Computed values

Compound; Symmetry; System; Theory; Remark; Result; observed
ordered Ge0.25Si0.75O2; C2; -; PBE; -; mean electron effective mass 0.66 electron masses; -
Cu2NiSn; F-43m; -; PET-OMat-S (machine-learned potential); -; lowest optical phonon at the zone centre (negative if imaginary) 140.1 cm⁻¹; -
Ag2C2MnO6; P21/c; -; PBE+U; -; formation energy -1.46 eV per atom; -
CGaGeV; P3m1; at p = 4.5 GPa; PBEsol; -; volume 14.5 Å³ per atom; -
ordered Ga0.125Al0.875P; Pm; -; r2SCAN; -; static dielectric constant 9.8; -
ordered Cd0.5Zn0.5Se; P3m1; +4.5% shear, axes [1-100] and [0001]; HSE06@PBE; -; theoretical band gap 1.58 eV; unstrained Cd0.5Zn0.5Se (alloy, F-43m): band gap 2.1 eV (experimental value quoted from Adachi's 2009 compilation)
C2InLu6Zn; P4/mmm; -; PBEsol; -; formation energy -0.47 eV per atom; -
B8FeMn; P2/m; -; MACE-MPA-0 (machine-learned potential); -; bulk modulus 241 GPa; -
KO3SbZn4; P-6m2; -; MACE-MPA-0 (machine-learned potential); -; volume 18.5 Å³ per atom; -
B2 AlIr; -; -; LAK; without LO-TO splitting; highest zone-center phonon frequency 297 cm⁻¹; -
BaN2; C2/c; -2.4% uniaxial strain along [100]; PBEsol; -; volume 17.6 Å³ per atom; unstrained BaN2 (C2/c): volume 18.37 Å³/atom (295 K, diffraction)
NbN; I41md; -; HSE06@PBE; -; theoretical band gap 1.00 eV; NbN (phase not stated): band gap 0 eV (a metal, no gap)
N6Nb2Ta3V; P-6; +1% [0001] uniaxial strain; PBEsol; -; volume 11.0 Å³ per atom; -
MnP-type ruthenium arsenide; -; -3% [001] uniaxial strain, lateral dimensions fixed; PBEsol; -; theoretical band gap 0.00 eV; -
InN4Sc2Y; P2/m; -; r2SCAN; -; "shear modulus (Hill average) 128.5 GPa; Young's modulus (Hill average) 315.1 GPa; Poisson's ratio (Hill average) 0.226; longitudinal speed of sound in a polycrystal 7.928 km/s; transverse speed of sound in a polycrystal 4.719 km/s"; -
GeHfO6Si; P1; -; PBEsol; -; "lattice constant a 4.937 Å; lattice constant b 5.516 Å; lattice constant c 5.822 Å; density 4.359 g/cm³; mean distance to the nearest neighbour 1.698 Å"; -